[GGA-PBE] Li2O (Fm-3m), +1.6% biaxial strain in the (111) plane, other dimensions held: E_strain = 2.499 meV per atom, mean in-plane stress (negative in compression) = 2.902 GPa
[GGA-PBE] MgLaScO4 (I4mm), at 4 GPa: computed smallest valence-to-conduction band gap at the same k-point = 2.874 eV
[GGA-PBEsol] TiMo (C2/m): ΔE_f = 0.08 eV per atom
[HSE06@PBE] CdZnW2O8 (P2), -1.5% biaxial strain in the (010) plane: computed E_gap = 4.64 eV
[GGA-PBE] Cs₂PtC₂ (P3̄m1) (remark: without LO-TO splitting): maximum zone-center phonon frequency (no LO-TO splitting) = 1778 cm^-1 [experimental value: highest zone-centre phonon = 1835 cm⁻¹ (powder, Raman)]
[DFT-LDA] Sc4TiN4P (Cm), -3% biaxial strain in the (100) plane: computed E_gap = 0.00 eV
[WC] ZrS2, sheet: lowest optical phonon frequency at Γ (imaginary shown as negative) = 153.6 cm^-1
[GGA-PBE] BaNi₂PAs (P4mm), spins ferromagnetic: V/N = 19.4 Å^3/atom
[GGA-PBEsol] Ti₂CN (R3̄m), at 7.5 GPa: V/N = 9.3 Å^3/atom
[GGA-PBEsol] orthorhombic ZnGeN₂ (Pna2₁): cell parameter a = 5.444 Å, lattice parameter b = 6.409 Å, c-axis lattice parameter = 5.187 Å, theoretical density = 6.094 g/cm3, mean distance to the closest neighbouring atom = 1.899 Å, shortest bond length from Ge to its first coordination sphere = 1.857 Å [experimental value: a = 6.45, b = 5.462, c = 5.193 Å (ordered orthorhombic, wurtzite-derived, powder X-ray diffraction, on the paper's own axes)]
[GGA-PBE] Fe₇Ni (C2/m): net magnetic moment μ = 2.23 μB per atom
[GGA-PBEsol] Mg₃CTe (Pm3̄m) (remark: doubtful): ε(0) = 28.4
[SCAN] hP12-WB₂, -2.4% biaxial strain in the (10-10) plane: density of states within about 0.4 eV of the Fermi energy = 0.235 states/eV per atom
[r²SCAN] hcp Mg (P6₃/mmc), at 2 GPa (remark: doubtful): mean Fermi speed = 9.174 10⁵ m/s
[r²SCAN] Tc₂Al (I4/mmm): V/N = 13.9 Å^3/atom
[revTPSS] pyrophanite (MnTiO3) (R-3), -4.5% biaxial strain in the (0001) plane: hole eff. mass (directional harmonic avg.) = 1.933 m_e, largest on-site spin moment = 4.294 Bohr magnetons [experimental value: unstrained MnTiO3 (R-3): ordered moment = 4.55 μB (powder, for Mn, 4.2 K, neutron diffraction)]
[GGA-PBE] Pd3Cd3P2 (Pm): density of states at the Fermi level = 0.476 states/eV per atom
[GW (G0W0@LDA)] Ga₂AlP₃ (P3m1), +1% biaxial strain in the (0001) plane: computed E_gap = 2.11 eV
[PBE+D3(BJ)] AlB₅N₃P₃ (Cm), -1.6% biaxial strain in the (001) plane (remark: doubtful: the gap is so narrow that the bands may be inverted): hole eff. mass (directional harmonic avg.) = 0.417 m_e
[GGA-PBE] CoCrO4 (Cmcm): net magnetic moment μ = 0.12 μB per atom
[HSE] CdI₂, two-dimensional (2D) nanosheet: ionization potential (IP) = 7.10 eV
[optB86b-vdW] TaNb₂WC₂ (P3m1), P3m1 order with 10% unlike pairs (remark: doubtful: it includes the strain energy of another functional's geometry): configurational energy relative to the ordered P3m1 structure containing 40% unlike pairs = 17.94 meV per atom
[GGA-PBE] Pt3Ir5Si4 (P3m1): density of states within about 0.4 eV of the Fermi energy = 0.495 states/eV per atom
[rev-vdW-DF2] Ge₄ScBi₃Te₁₀ (Pm): ΔE_f = -0.31 eV per atom